{"compound": "Zr2TaNb6Pb", "space_group": "P4/nmm", "method": "DFT (r2SCAN)", "atomic volume [Å^3/atom]": 20}
{"compound": "SrZn2Sb2", "space_group": "No. 164", "method": "r²SCAN+rVV10", "atomic volume [Å^3/atom]": 27, "experiment": "volume = 27.06 Å³/atom (diffraction)"}
{"compound": "GdRuZnB6", "space_group": "No. 55", "method": "DFT (r2SCAN)", "atomic volume [Å^3/atom]": 10}
{"compound": "RuGaAl", "space_group": "No. 123", "method": "DFT (r2SCAN)", "atomic volume [Å^3/atom]": 14}
{"compound": "ScAl2C2", "space_group": "No. 164", "method": "DFT (PBEsol)", "atomic volume [Å^3/atom]": 11}
{"compound": "AuGa5Te8", "space_group": "P-42m", "method": "r²SCAN+rVV10", "atomic volume [Å^3/atom]": 30}
{"compound": "RhPS", "space_group": "Pca21", "method": "r²SCAN+rVV10", "atomic volume [Å^3/atom]": 15}
{"compound": "Mn4Co8AlSi3", "space_group": "No. 221", "method": "DFT (r2SCAN)", "atomic volume [Å^3/atom]": 11}